ScSbSe₂Te in No. 160, isolated sheet, 1 layer by PBE+D3(BJ) (remark: doubtful) → electron affinity 3.80 eV
KAgSb₂S₄(100) surface in No. 5, 10.2 Å film by GGA-PBEsol → electron affinity 3.67 eV
SnBiSbTe4 in R3m, sheet, 2 layers by r²SCAN (remark: doubtful) → electron affinity 4.34 eV
Mg₂ZnS₃ (magnesium zinc sulfide) in No. 164, (112̄0) surface plane, 3.6 Å film by GGA-PBEsol → electron affinity 3.53 eV
WMoS₂Se₂ in No. 8, isolated sheet, 1 layer by MS2 → electron affinity 3.97 eV
Si₂GeC(010) surface in No. 8, 3.4 Å film by GGA-PBEsol → electron affinity 4.09 eV
monoclinic zirconia(001) surface in No. 14, 7.8 Å film by GGA-PBEsol → electron affinity 3.29 eV; vs measured: ZrO2 (phase not stated): electron affinity 2.07 eV
InAlPSb(112̄0) surface in No. 160, 4.2 Å film by GGA-PBEsol → electron affinity 3.52 eV
ordered Ga₀.₂Al₀.₈As(100) surface in No. 82, 9.0 Å film by HSE → electron affinity 4.21 eV
InGa2P3 in Imm2, (010) surface, 11.8 Å film by LDA → electron affinity 4.56 eV
zinc-blende AlAs in F-43m, (110) surface, 10.1 Å film by PW91 → electron affinity 4.54 eV; vs measured: AlAs (zincblende, F-43m): electron affinity 3.5 eV (298 K)
alpha-SnSe in Pnma, sheet, 2 layers by rVV10 → electron affinity 3.73 eV; vs measured: SnSe (orthorhombic (GeS-type, Pnma)): electron affinity 4.03 eV ((100) face, photoemission plus optical absorption)